formula & space group & case & method & theoretical band-gap energy [eV] & expt. \\
\hline
L12 Rh₃Ta & Pm3̄m & - & hybrid DFT (HSE06) & 0.00 & - \\
CGe₃Si(010) slab & Cm & 7.3 Å thick film & hybrid DFT (HSE06) & 0.72 & - \\
AgAuHf(100) slab & P4/nmm & 10.3 Å thick film & DFT (PBEsol) & 0.00 & - \\
Ba6Mg6AsP5H6 & P31m & - & DD-RSH-CAM & 2.74 & - \\
AgPt₅Zn₆(010) slab & Cmmm & 18.0 Å thick film & DFT (r2SCAN) & 0.00 & - \\
Al₄MoTi(110) slab & Imma & 8.2 Å thick film & HSE12 & 0.00 & - \\
Br₄OTlW & C2/m & - & DFT (LDA) & 0.00 & - \\
Sn₃SrTi(112̄0) slab & P6₃/mmc & 3.5 Å thick film & hybrid DFT (HSE06) & 0.00 & - \\
MgSiTe₄Tl₂ & I4̄2m & - & HSEsol & 1.07 & - \\
hexagonal B₂Mg(101̄1) slab & - & 12.7 Å thick film & HSEsol & 0.00 & bulk B2Mg (P6/mmm): band gap = 0 eV (a metal, no gap) \\
IrPtSi(110) slab & F4̄3m & 11.9 Å thick film & HISS+SOC & 0.00 & - \\
BaPd2GaSb & P4/nmm & - & v2-sregTM & 0.00 & - \\